DFT results

Task: estimate the r²SCAN+rVV10 result for MgAuIn [F-43m, cubic].
Answer: bulk modulus K 77 GPa

Task: estimate the r²SCAN+U result for orthoferrite SmFeO3.
Answer: bulk modulus K 190 GPa
Experimentally, SmFeO3 (Pnma) has a bulk modulus of 183 GPa (orthorhombic perovskite, powder, synchrotron XRD in diamond anvil cell).

Task: estimate the r²SCAN result for Hf2ZnAl3 [R-3m].
Answer: bulk modulus K 128 GPa

Task: estimate the r²SCAN result for Li3Pd13 [Amm2].
Answer: bulk modulus K 143 GPa

Task: estimate the r²SCAN result for Ca2ZnGe2 [C2/m, monoclinic].
Answer: bulk modulus K 56 GPa

Q: What does r²SCAN give for MgIr2 [P63/mmc, hexagonal]?
A: The bulk modulus K is 217 GPa.

Q: What does GGA-PBEsol give for Sc4As3Se [Cmmm]?
A: The bulk modulus K is 93 GPa.

Task: estimate the r²SCAN result for Cu2CdSiSe2S2 [C2].
Answer: bulk modulus K 74 GPa

Q: What does r²SCAN+rVV10 give for In(SH)S [Pmn21, orthorhombic]?
A: The bulk modulus K is 58 GPa.

Task: estimate the r²SCAN+rVV10 result for Ho3GaS6 [Cmc21].
Answer: bulk modulus K 75 GPa

Task: estimate the r²SCAN result for Cu2GeSeS2 [Cc, monoclinic].
Answer: bulk modulus K 77 GPa

Q: What does r²SCAN give for CaPd3Ga2 [P6/mmm, hexagonal]?
A: The bulk modulus K is 117 GPa.

Q: What does r²SCAN give for WMo4 [C2/m, monoclinic]?
A: The bulk modulus K is 282 GPa.

Q: What does r²SCAN give for KOCN [Ima2, orthorhombic]?
A: The bulk modulus K is 25 GPa.

Q: What does r²SCAN give for Rb4IrO4 [C2/m]?
A: The bulk modulus K is 31 GPa.

Task: estimate the GGA-PBEsol result for GaZr6N4 [Cmcm].
Answer: bulk modulus K 199 GPa

Task: estimate the LDA result for BaPt3Cu2 [P6/mmm, hexagonal].
Answer: bulk modulus K 161 GPa

Q: What does r²SCAN+rVV10 give for Re3Se4Br [P21/c, monoclinic]?
A: The bulk modulus K is 25 GPa.

Task: estimate the r²SCAN+rVV10 result for CoIn3 [P42/mnm, tetragonal].
Answer: bulk modulus K 88 GPa

Q: What does r²SCAN+rVV10 give for KRu2Sb2 [I4/mmm, tetragonal]?
A: The bulk modulus K is 49 GPa.

Q: What does r²SCAN give for Y2Zr2N3 [C2/m]?
A: The bulk modulus K is 159 GPa.

Task: estimate the r²SCAN+rVV10 result for AgInSe2 [R-3m, rhombohedral].
Answer: bulk modulus K 72 GPa
Experiment gives AgInSe2 (chalcopyrite, I-42d) a bulk modulus of 42 GPa.

Task: estimate the r²SCAN+rVV10 result for Ba3BiN [P63/mmc].
Answer: bulk modulus K 29 GPa

Task: estimate the r²SCAN result for DyRhSb [Pnma].
Answer: bulk modulus K 122 GPa